Calculated properties

- bcc Fe (Im-3m): GGA-PBEsol electronic density of states near the Fermi level (within about 0.4 eV) 0.935 states/eV per atom, spin polarization near the Fermi level 35.52 %, polycrystalline shear modulus in the Voigt-Reuss-Hill approximation 106.7 GPa, polycrystalline Young's modulus (Hill) 276.6 GPa, elastic stiffness c11 331.6 GPa, elastic stiffness c12 173.1 GPa [experiment: shear modulus = 82 GPa (α bcc), Young's modulus = 200 GPa (bcc, average), C11 = 242 GPa (α, single crystal, 293 K, ultrasonic), C12 = 140 GPa (α, 298 K)]
- In (Im-3m), (110) surface, 15.7 Å film: DFT-LDA surface energy γ 0.52 J/m2 [experiment: In (I4/mmm): mean surface energy = 0.63 J/m² (generally measured just below melting point)]
- Al3NPAs (P3m1), substitutional Te impurity at the P site (Te_P), 1 in every 4 substituted: HSEsol (remark: doubtful: the step to a band edge, which was taken from another method's bands, may not hold here) calculated highest occupied to lowest unoccupied eigenvalue gap 0.000 eV
- SnSi2Ge3(100) surface (I-4m2), 6.1-Å-thick slab passivated with hydrogen: GGA-PBEsol EA 3.48 eV
- Cs2LiInCl6 (Fm-3m): GGA-PBEsol mean atomic volume 26.7 Å³/atom [experiment: Cs2LiInCl6 (R-3m): volume = 28.02 Å³/atom (diffraction)]
- TiNbSi4(110) surface (F222), 4.1 Å slab: GGA-PBEsol mean distance to the closest neighbouring atom 2.491 Å, extent of the slab's atomic coordinates along the surface normal 2.277 Å, separation of the closest pair of atoms 2.449 Å
- W2MoGeSi5 (Fmm2): PET-MAD-S 1.6 (machine-learned potential) polycrystalline shear modulus in the Voigt-Reuss-Hill approximation 165.1 GPa, polycrystalline Young's modulus (Hill) 384.7 GPa, Hill-averaged Poisson ratio 0.165, polycrystalline longitudinal sound velocity 6.692 km/s, transverse elastic wave velocity in the polycrystal 4.238 km/s, Debye temperature derived from elastic moduli 581.7 K
- CaCo2As2, (101)-oriented slab, roughly 7 angstroms thick, using the ordered phase's crystallographic axes: DFT-LDA electronic density of states near the Fermi level (within about 0.2 eV) 0.579 states/eV per atom, maximum atom-resolved spin moment 0.001 Bohr magnetons
- cubic SrF2, neutral Li at an interstitial site (Li_i), F-rich limit, 24-atom supercell: DFT-LDA (remark: doubtful: it includes the strain energy of another functional's geometry) E_f 2.18 eV
- Ga3SbAs2 (P3m1), neutral Ga interstitial (Ga_i), 24-atom host supercell, chemical potentials taken from the elemental phases: GGA-PBEsol (remark: doubtful: it includes the strain energy of another functional's geometry) E_f 1.36 eV
- ordered Ga0.8Al0.2As(100) surface (I-4), 18.0 Å slab: PBE+D4 E_vac − E_VBM 4.94 eV
- Cu (Fm-3m), substitutional Ag (Ag_Cu), 6.25% Ag-doped: GGA-PBE (remark: doubtful: the k-mesh, or the interpolation on it, may be too coarse) electronic density of states near the Fermi level (within about 0.4 eV) 0.306 states/eV per atom
- TaWMo (Fmm2): GGA-PBE electronic density of states near the Fermi level (within about 0.2 eV) 0.492 states/eV per atom, average Fermi velocity 7.456 10⁵ m/s
- h-WO3(11-20) surface (P6/mmm), 12.4 Å slab: r²SCAN E_vac − E_VBM 7.32 eV
- Mg16ScAl12 (I-43m): DFT-LDA electronic density of states near the Fermi level (within about 0.4 eV) 0.376 states/eV per atom
- WMoIrCo4Cu (Pm): vdW-DF-cx (remark: doubtful: it includes the strain energy of another functional's geometry) mixing energy relative to WMoIrCo5 and WMoIrCu5 in the Amm2 structure 18.58 meV/atom
- LaScO3 (C2/m): DFT-LDA formation energy -3.73 eV/atom
- WAl5 (P6322), neutral W vacancy defect (v_W), 36-atom supercell: GGA-PBE electronic density of states near the Fermi level (within about 0.4 eV) 0.271 states/eV per atom
- B2 MgSc(110) surface (Pm-3m), 12.6 Å slab: r2SCAN+rVV10 electronic density of states near the Fermi level (within about 0.2 eV) 1.249 states/eV per atom
- tetragonal LaNbO4: GGA-PBEsol mean atomic volume 13.8 Å³/atom [experiment: LaNbO4 (C2/c): volume = 13.95 Å³/atom (diffraction)]
- ordered Hf0.5Ti0.5SSe (P2/m), substitutional As impurity at the Se site (As_Se), 12.5% As-doped: PBE+D3(BJ) length of lattice vector a 5.797 Å, lattice parameter b 3.517 Å, unit-cell parameter c 6.140 Å, ⟨d⟩ from the doped site to its 3 NNs 2.608 Å, volume change per atom -1.442 %
- ordered In0.4Ga0.4Al0.2P(010) surface (Imm2), 4.0 Å slab: TPSS (remark: doubtful: it includes the strain energy of another functional's geometry) surface energy γ 0.54 J/m2
- TiZrCN (R3m), Si substituting for C, 1 in 7: GGA-PBEsol substitutional energy 3.16 eV
- Li2GeO3(100) surface (Cmc21), 14.5 Å slab: r²SCAN calculated energy band gap 4.50 eV [experiment: bulk Li2GeO3 (Cmc21): optical gap = 6.0 eV]